crystal, space group, case, theory, result, experiment
Mo3W4, R-3m, -, GGA-PBEsol, density of states within about 0.2 eV of the Fermi level 0.505 states/eV per atom; shear modulus (Hill average) 146.6 GPa; Young's modulus (Hill average) 379.3 GPa; elastic constant C11 493.9 GPa; elastic constant C12 202.8 GPa; elastic constant C13 218.1 GPa, -
Sn2Rh, Fm-3m, -, mBEEF, volume 21 Å³/atom, Sn2Rh (I4/mcm): volume = 19.25 Å³/atom (diffraction)
AlGa3BAs5, R3m, -, HISS+SOC, mean electron mass 0.15 m_e, -
ZnBeSe2, P-4m2, -, PET-OMAD-S (machine-learned potential), mean lattice thermal conductivity at 300 K 23.51 W/(m K); lattice thermal conductivity across the c axis at 300 K 25.91 W/(m K); lattice thermal conductivity along the c axis at 300 K 18.72 W/(m K); mean lattice thermal conductivity at 300 K with a single isotope of each element 26.15 W/(m K), -
Ga2Al2P3Sb, R3m, -, SCAN, mean electron mass 0.16 m_e, -
In5P4Sb, I-4m2, -, AM05, volume 27 Å³/atom, -
RhCa2, Fm-3m, -, GGA-PBEsol, density of states within about 0.2 eV of the Fermi level 0.789 states/eV per atom; mean Fermi velocity 3.887 10⁵ m/s; shear modulus (Hill average) 15.92 GPa; Young's modulus (Hill average) 42.62 GPa; elastic constant C11 96.34 GPa; elastic constant C12 17.82 GPa, -
ordered In0.5Al0.5N, P3m1, -, GGA-PBEsol, volume 13 Å³/atom, -
Sn5S2Se3, I4/mmm, -, vdW-DF2, energy of formation -0.5 eV/atom, -
rock-salt burnt lime, -, "biaxially strained by +1.6% in the (111) plane, cell otherwise fixed", GGA-PBEsol, "energy relative to the unstrained cell 5.904 meV/atom; mean in-plane stress, positive in tension 4.220 GPa", -
NbK2SbO6, Fm-3m, fixed K2NbBiO6 cell, GW (G₀W₀@r2SCAN), calculated band gap 3.3 eV, -
Ag2GeMoN4, I-4, -, r2SCAN+rVV10, energy of formation 0.1 eV/atom, -